Computed values

According to Boltzmann equation in r2SCAN+rVV10, CsSbTeSe3 [P-1] (temperature: 300) has an average κ_lat (r2SCAN+vdW, 300 K) of 0.41 W/(m·K), a lowest principal lattice thermal conductivity at 300 K from the phonon Boltzmann equation with r2SCAN force constants of 0.36 W/(m·K), a ratio of largest to smallest principal lattice thermal conductivity at 300 K from the phonon Boltzmann equation at the r²SCAN level of 1.30, a mean relative phonon linewidth at 300 K (BTE, r2SCAN) of 6.30 % and a ratio of coherence conductivity κ_c to total lattice thermal conductivity κ_L at 300 K (BTE with the r2SCAN functional) of 33.35 %.
According to Boltzmann equation in r2SCAN+rVV10, PtSiS [P2_13] (temperature: 300) has an average κ_lat (r2SCAN+vdW, 300 K) of 44.5 W/(m·K), a lowest principal lattice thermal conductivity at 300 K from the phonon Boltzmann equation with r2SCAN force constants of 44.53 W/(m·K), a ratio of largest to smallest principal lattice thermal conductivity at 300 K from the phonon Boltzmann equation at the r²SCAN level of 1.00, a mean relative phonon linewidth at 300 K (BTE, r2SCAN) of 0.23 % and a ratio of coherence conductivity κ_c to total lattice thermal conductivity κ_L at 300 K (BTE with the r2SCAN functional) of 0.15 %.
According to Boltzmann equation in r2SCAN+rVV10, Ta2Co2InSb [P-4m2] (temperature: 300) has an average κ_lat (r2SCAN+vdW, 300 K) of 19.7 W/(m·K), a lowest principal lattice thermal conductivity at 300 K from the phonon Boltzmann equation with r2SCAN force constants of 18.94 W/(m·K), a ratio of largest to smallest principal lattice thermal conductivity at 300 K from the phonon Boltzmann equation at the r²SCAN level of 1.06, a mean relative phonon linewidth at 300 K (BTE, r2SCAN) of 0.55 % and a ratio of coherence conductivity κ_c to total lattice thermal conductivity κ_L at 300 K (BTE with the r2SCAN functional) of 0.49 %.
At the Boltzmann equation in r2SCAN+rVV10 level, ZnSiAs2 [P-4m2] (temperature: 300) shows an average κ_lat (r2SCAN+vdW, 300 K) of 29.7 W/(m·K), a lowest principal lattice thermal conductivity at 300 K from the phonon Boltzmann equation with r2SCAN force constants of 23.49 W/(m·K), a ratio of largest to smallest principal lattice thermal conductivity at 300 K from the phonon Boltzmann equation at the r²SCAN level of 1.40, a mean relative phonon linewidth at 300 K (BTE, r2SCAN) of 0.50 % and a ratio of coherence conductivity κ_c to total lattice thermal conductivity κ_L at 300 K (BTE with the r2SCAN functional) of 0.16 %. Experiment gives ZnSiAs2 (I-42d) a thermal conductivity of 14 W/(m K) (300 K).
According to Boltzmann equation in r2SCAN+rVV10, Ga6W8Mo3Te5Se6S17 [P3] (temperature: 300) has an average κ_lat (r2SCAN+vdW, 300 K) of 29.1 W/(m·K), a mean relative phonon linewidth at 300 K (BTE, r2SCAN) of 0.36 % and a ratio of coherence conductivity κ_c to total lattice thermal conductivity κ_L at 300 K (BTE with the r2SCAN functional) of 3.06 %.
At the Boltzmann equation in r2SCAN+rVV10 level, Cu2In2Te3I2 [C2] (temperature: 300) shows an average κ_lat (r2SCAN+vdW, 300 K) of 1.99 W/(m·K), a lowest principal lattice thermal conductivity at 300 K from the phonon Boltzmann equation with r2SCAN force constants of 1.74 W/(m·K), a ratio of largest to smallest principal lattice thermal conductivity at 300 K from the phonon Boltzmann equation at the r²SCAN level of 1.34, a mean relative phonon linewidth at 300 K (BTE, r2SCAN) of 3.20 % and a ratio of coherence conductivity κ_c to total lattice thermal conductivity κ_L at 300 K (BTE with the r2SCAN functional) of 4.00 %.
At the Boltzmann equation in r2SCAN+rVV10 level, ordered W0.5Mo0.5S2 [R3m] (temperature: 300) shows an average κ_lat (r2SCAN+vdW, 300 K) of 92.0 W/(m·K), a mean relative phonon linewidth at 300 K (BTE, r2SCAN) of 0.17 % and a ratio of coherence conductivity κ_c to total lattice thermal conductivity κ_L at 300 K (BTE with the r2SCAN functional) of 0.06 %.
At the Boltzmann equation in r2SCAN+rVV10 level, tetragonal thallium indium ditelluride [I4/mcm] (temperature: 300) shows an average κ_lat (r2SCAN+vdW, 300 K) of 0.54 W/(m·K), a lowest principal lattice thermal conductivity at 300 K from the phonon Boltzmann equation with r2SCAN force constants of 0.31 W/(m·K), a ratio of largest to smallest principal lattice thermal conductivity at 300 K from the phonon Boltzmann equation at the r²SCAN level of 3.27, a mean relative phonon linewidth at 300 K (BTE, r2SCAN) of 5.95 % and a ratio of coherence conductivity κ_c to total lattice thermal conductivity κ_L at 300 K (BTE with the r2SCAN functional) of 11.39 %. Experimentally, it has a thermal conductivity of 0.5 W/(m K) (295 K).
According to Boltzmann equation in r2SCAN+rVV10, Tl3PbZrTe4I [P4_1] (temperature: 300) has an average κ_lat (r2SCAN+vdW, 300 K) of 0.41 W/(m·K), a lowest principal lattice thermal conductivity at 300 K from the phonon Boltzmann equation with r2SCAN force constants of 0.38 W/(m·K), a ratio of largest to smallest principal lattice thermal conductivity at 300 K from the phonon Boltzmann equation at the r²SCAN level of 1.17, a mean relative phonon linewidth at 300 K (BTE, r2SCAN) of 6.89 % and a ratio of coherence conductivity κ_c to total lattice thermal conductivity κ_L at 300 K (BTE with the r2SCAN functional) of 42.19 %.
At the Boltzmann equation in r2SCAN+rVV10 level, BeGeAs2 [I-42d] (temperature: 300) shows an average κ_lat (r2SCAN+vdW, 300 K) of 47.1 W/(m·K), a lowest principal lattice thermal conductivity at 300 K from the phonon Boltzmann equation with r2SCAN force constants of 45.92 W/(m·K), a ratio of largest to smallest principal lattice thermal conductivity at 300 K from the phonon Boltzmann equation at the r²SCAN level of 1.04, a mean relative phonon linewidth at 300 K (BTE, r2SCAN) of 0.25 % and a ratio of coherence conductivity κ_c to total lattice thermal conductivity κ_L at 300 K (BTE with the r2SCAN functional) of 0.29 %.
At the Boltzmann equation in r2SCAN+rVV10 level, germanium disulfide-II (temperature: 300) shows an average κ_lat (r2SCAN+vdW, 300 K) of 7.1 W/(m·K), a lowest principal lattice thermal conductivity at 300 K from the phonon Boltzmann equation with r2SCAN force constants of 6.01 W/(m·K), a ratio of largest to smallest principal lattice thermal conductivity at 300 K from the phonon Boltzmann equation at the r²SCAN level of 1.56, a mean relative phonon linewidth at 300 K (BTE, r2SCAN) of 0.60 % and a ratio of coherence conductivity κ_c to total lattice thermal conductivity κ_L at 300 K (BTE with the r2SCAN functional) of 1.00 %.
According to Boltzmann equation in r2SCAN+rVV10, CuGaGe2N4 [I-4] (temperature: 300) has an average κ_lat (r2SCAN+vdW, 300 K) of 23.6 W/(m·K), a lowest principal lattice thermal conductivity at 300 K from the phonon Boltzmann equation with r2SCAN force constants of 21.85 W/(m·K), a ratio of largest to smallest principal lattice thermal conductivity at 300 K from the phonon Boltzmann equation at the r²SCAN level of 1.24, a mean relative phonon linewidth at 300 K (BTE, r2SCAN) of 0.71 % and a ratio of coherence conductivity κ_c to total lattice thermal conductivity κ_L at 300 K (BTE with the r2SCAN functional) of 0.50 %.
At the Boltzmann equation in r2SCAN+rVV10 level, K2MnV2O7 [P-42_1m] (temperature: 300) (remark: without scattering by spins) shows an average κ_lat (r2SCAN+vdW, 300 K) of 0.92 W/(m·K), a lowest principal lattice thermal conductivity at 300 K from the phonon Boltzmann equation with r2SCAN force constants of 0.57 W/(m·K) and a ratio of largest to smallest principal lattice thermal conductivity at 300 K from the phonon Boltzmann equation at the r²SCAN level of 1.91.
According to Boltzmann equation in r2SCAN+rVV10, CuBe2BSe4 [I-42m] (temperature: 300) has an average κ_lat (r2SCAN+vdW, 300 K) of 20.7 W/(m·K), a lowest principal lattice thermal conductivity at 300 K from the phonon Boltzmann equation with r2SCAN force constants of 20.64 W/(m·K), a ratio of largest to smallest principal lattice thermal conductivity at 300 K from the phonon Boltzmann equation at the r²SCAN level of 1.01, a mean relative phonon linewidth at 300 K (BTE, r2SCAN) of 0.56 % and a ratio of coherence conductivity κ_c to total lattice thermal conductivity κ_L at 300 K (BTE with the r2SCAN functional) of 0.53 %.
At the Boltzmann equation in r2SCAN+rVV10 level, RbSbTe4 [P-1] (temperature: 300) shows an average κ_lat (r2SCAN+vdW, 300 K) of 0.47 W/(m·K), a lowest principal lattice thermal conductivity at 300 K from the phonon Boltzmann equation with r2SCAN force constants of 0.29 W/(m·K), a ratio of largest to smallest principal lattice thermal conductivity at 300 K from the phonon Boltzmann equation at the r²SCAN level of 2.13, a mean relative phonon linewidth at 300 K (BTE, r2SCAN) of 4.46 % and a ratio of coherence conductivity κ_c to total lattice thermal conductivity κ_L at 300 K (BTE with the r2SCAN functional) of 23.87 %.
At the Boltzmann equation in r2SCAN+rVV10 level, AlSiS [R-3m] (temperature: 300) shows an average κ_lat (r2SCAN+vdW, 300 K) of 28.4 W/(m·K), a lowest principal lattice thermal conductivity at 300 K from the phonon Boltzmann equation with r2SCAN force constants of 3.27 W/(m·K), a ratio of largest to smallest principal lattice thermal conductivity at 300 K from the phonon Boltzmann equation at the r²SCAN level of 12.53, a mean relative phonon linewidth at 300 K (BTE, r2SCAN) of 0.50 % and a ratio of coherence conductivity κ_c to total lattice thermal conductivity κ_L at 300 K (BTE with the r2SCAN functional) of 0.00 %.
At the Boltzmann equation in r2SCAN+rVV10 level, GaAlSb2 [P-4m2] (temperature: 300) shows an average κ_lat (r2SCAN+vdW, 300 K) of 42.3 W/(m·K), a lowest principal lattice thermal conductivity at 300 K from the phonon Boltzmann equation with r2SCAN force constants of 39.45 W/(m·K), a ratio of largest to smallest principal lattice thermal conductivity at 300 K from the phonon Boltzmann equation at the r²SCAN level of 1.11, a mean relative phonon linewidth at 300 K (BTE, r2SCAN) of 0.42 % and a ratio of coherence conductivity κ_c to total lattice thermal conductivity κ_L at 300 K (BTE with the r2SCAN functional) of 0.10 %.
According to Boltzmann equation in r2SCAN+rVV10, Tl2MgSnSe4 [I-42m] (temperature: 300) has an average κ_lat (r2SCAN+vdW, 300 K) of 0.52 W/(m·K), a lowest principal lattice thermal conductivity at 300 K from the phonon Boltzmann equation with r2SCAN force constants of 0.31 W/(m·K), a ratio of largest to smallest principal lattice thermal conductivity at 300 K from the phonon Boltzmann equation at the r²SCAN level of 3.09, a mean relative phonon linewidth at 300 K (BTE, r2SCAN) of 6.91 % and a ratio of coherence conductivity κ_c to total lattice thermal conductivity κ_L at 300 K (BTE with the r2SCAN functional) of 19.63 %.
According to Boltzmann equation in r2SCAN+rVV10, Be5Se4S [P-4m2] (temperature: 300) has an average κ_lat (r2SCAN+vdW, 300 K) of 63.0 W/(m·K) and a mean relative phonon linewidth at 300 K (BTE, r2SCAN) of 0.21 %.
According to Boltzmann equation in r2SCAN+rVV10, 2H-LiTaSe2 (temperature: 300) has an average κ_lat (r2SCAN+vdW, 300 K) of 9.9 W/(m·K), a lowest principal lattice thermal conductivity at 300 K from the phonon Boltzmann equation with r2SCAN force constants of 3.56 W/(m·K), a ratio of largest to smallest principal lattice thermal conductivity at 300 K from the phonon Boltzmann equation at the r²SCAN level of 3.69, a mean relative phonon linewidth at 300 K (BTE, r2SCAN) of 1.98 % and a ratio of coherence conductivity κ_c to total lattice thermal conductivity κ_L at 300 K (BTE with the r2SCAN functional) of 0.78 %.
According to Boltzmann equation in r2SCAN+rVV10, Cs5SnP3 [P21/c] (temperature: 300) has an average κ_lat (r2SCAN+vdW, 300 K) of 0.26 W/(m·K), a lowest principal lattice thermal conductivity at 300 K from the phonon Boltzmann equation with r2SCAN force constants of 0.24 W/(m·K), a ratio of largest to smallest principal lattice thermal conductivity at 300 K from the phonon Boltzmann equation at the r²SCAN level of 1.14, a mean relative phonon linewidth at 300 K (BTE, r2SCAN) of 5.04 % and a ratio of coherence conductivity κ_c to total lattice thermal conductivity κ_L at 300 K (BTE with the r2SCAN functional) of 52.03 %.
At the Boltzmann equation in r2SCAN+rVV10 level, AuInO2 [R-3m] (temperature: 300) shows an average κ_lat (r2SCAN+vdW, 300 K) of 25.8 W/(m·K), a lowest principal lattice thermal conductivity at 300 K from the phonon Boltzmann equation with r2SCAN force constants of 21.01 W/(m·K), a ratio of largest to smallest principal lattice thermal conductivity at 300 K from the phonon Boltzmann equation at the r²SCAN level of 1.69, a mean relative phonon linewidth at 300 K (BTE, r2SCAN) of 1.05 % and a ratio of coherence conductivity κ_c to total lattice thermal conductivity κ_L at 300 K (BTE with the r2SCAN functional) of 0.32 %.
According to Boltzmann equation in r2SCAN+rVV10, In3Ir5S12 [C2/c] (temperature: 300) has an average κ_lat (r2SCAN+vdW, 300 K) of 11.3 W/(m·K), a lowest principal lattice thermal conductivity at 300 K from the phonon Boltzmann equation with r2SCAN force constants of 10.34 W/(m·K), a ratio of largest to smallest principal lattice thermal conductivity at 300 K from the phonon Boltzmann equation at the r²SCAN level of 1.15, a mean relative phonon linewidth at 300 K (BTE, r2SCAN) of 0.53 % and a ratio of coherence conductivity κ_c to total lattice thermal conductivity κ_L at 300 K (BTE with the r2SCAN functional) of 1.75 %.
According to Boltzmann equation in r2SCAN+rVV10, NaTaSe2 [P63/mmc] (temperature: 300) has an average κ_lat (r2SCAN+vdW, 300 K) of 8.9 W/(m·K), a lowest principal lattice thermal conductivity at 300 K from the phonon Boltzmann equation with r2SCAN force constants of 3.90 W/(m·K), a ratio of largest to smallest principal lattice thermal conductivity at 300 K from the phonon Boltzmann equation at the r²SCAN level of 2.91, a mean relative phonon linewidth at 300 K (BTE, r2SCAN) of 0.81 % and a ratio of coherence conductivity κ_c to total lattice thermal conductivity κ_L at 300 K (BTE with the r2SCAN functional) of 1.56 %.
At the Boltzmann equation in r2SCAN+rVV10 level, GaAlS3 [Cm] (temperature: 300) shows an average κ_lat (r2SCAN+vdW, 300 K) of 14.3 W/(m·K), a lowest principal lattice thermal conductivity at 300 K from the phonon Boltzmann equation with r2SCAN force constants of 9.08 W/(m·K), a ratio of largest to smallest principal lattice thermal conductivity at 300 K from the phonon Boltzmann equation at the r²SCAN level of 2.43, a mean relative phonon linewidth at 300 K (BTE, r2SCAN) of 0.86 % and a ratio of coherence conductivity κ_c to total lattice thermal conductivity κ_L at 300 K (BTE with the r2SCAN functional) of 0.38 %.
At the Boltzmann equation in r2SCAN+rVV10 level, Mg2PbBi2 [P-3m1] (temperature: 300) shows an average κ_lat (r2SCAN+vdW, 300 K) of 0.80 W/(m·K), a lowest principal lattice thermal conductivity at 300 K from the phonon Boltzmann equation with r2SCAN force constants of 0.80 W/(m·K), a ratio of largest to smallest principal lattice thermal conductivity at 300 K from the phonon Boltzmann equation at the r²SCAN level of 1.01, a mean relative phonon linewidth at 300 K (BTE, r2SCAN) of 3.00 % and a ratio of coherence conductivity κ_c to total lattice thermal conductivity κ_L at 300 K (BTE with the r2SCAN functional) of 9.00 %.
According to Boltzmann equation in r2SCAN+rVV10, MgBeC [P4/nmm] (temperature: 300) has an average κ_lat (r2SCAN+vdW, 300 K) of 13.8 W/(m·K), a lowest principal lattice thermal conductivity at 300 K from the phonon Boltzmann equation with r2SCAN force constants of 11.26 W/(m·K), a ratio of largest to smallest principal lattice thermal conductivity at 300 K from the phonon Boltzmann equation at the r²SCAN level of 1.34, a mean relative phonon linewidth at 300 K (BTE, r2SCAN) of 1.44 % and a ratio of coherence conductivity κ_c to total lattice thermal conductivity κ_L at 300 K (BTE with the r2SCAN functional) of 3.04 %.
According to Boltzmann equation in r2SCAN+rVV10, ScAlSe3 [R3m] (temperature: 300) has an average κ_lat (r2SCAN+vdW, 300 K) of 12.2 W/(m·K), a lowest principal lattice thermal conductivity at 300 K from the phonon Boltzmann equation with r2SCAN force constants of 2.38 W/(m·K), a ratio of largest to smallest principal lattice thermal conductivity at 300 K from the phonon Boltzmann equation at the r²SCAN level of 7.19, a mean relative phonon linewidth at 300 K (BTE, r2SCAN) of 0.80 % and a ratio of coherence conductivity κ_c to total lattice thermal conductivity κ_L at 300 K (BTE with the r2SCAN functional) of 0.00 %.
According to Boltzmann equation in r2SCAN+rVV10, zinc bromide [Ibam] (temperature: 300) has an average κ_lat (r2SCAN+vdW, 300 K) of 1.08 W/(m·K), a mean relative phonon linewidth at 300 K (BTE, r2SCAN) of 5.57 % and a ratio of coherence conductivity κ_c to total lattice thermal conductivity κ_L at 300 K (BTE with the r2SCAN functional) of 10.69 %.
At the Boltzmann equation in r2SCAN+rVV10 level, Mg4BeSe5 [I-4] (temperature: 300) shows an average κ_lat (r2SCAN+vdW, 300 K) of 16.1 W/(m·K), a lowest principal lattice thermal conductivity at 300 K from the phonon Boltzmann equation with r2SCAN force constants of 15.07 W/(m·K), a ratio of largest to smallest principal lattice thermal conductivity at 300 K from the phonon Boltzmann equation at the r²SCAN level of 1.10, a mean relative phonon linewidth at 300 K (BTE, r2SCAN) of 0.70 % and a ratio of coherence conductivity κ_c to total lattice thermal conductivity κ_L at 300 K (BTE with the r2SCAN functional) of 0.73 %.
According to Boltzmann equation in r2SCAN+rVV10, CuPt2O3 [Cccm] (temperature: 300) (remark: without scattering by spins) has an average κ_lat (r2SCAN+vdW, 300 K) of 50.9 W/(m·K), a lowest principal lattice thermal conductivity at 300 K from the phonon Boltzmann equation with r2SCAN force constants of 36.97 W/(m·K) and a ratio of largest to smallest principal lattice thermal conductivity at 300 K from the phonon Boltzmann equation at the r²SCAN level of 1.61.
According to Boltzmann equation in r2SCAN+rVV10, ordered ZnSn0.5Ge0.5N2 [I-42m] (temperature: 300) has an average κ_lat (r2SCAN+vdW, 300 K) of 50.8 W/(m·K), a lowest principal lattice thermal conductivity at 300 K from the phonon Boltzmann equation with r2SCAN force constants of 48.07 W/(m·K), a ratio of largest to smallest principal lattice thermal conductivity at 300 K from the phonon Boltzmann equation at the r²SCAN level of 1.09, a mean relative phonon linewidth at 300 K (BTE, r2SCAN) of 0.42 % and a ratio of coherence conductivity κ_c to total lattice thermal conductivity κ_L at 300 K (BTE with the r2SCAN functional) of 0.34 %.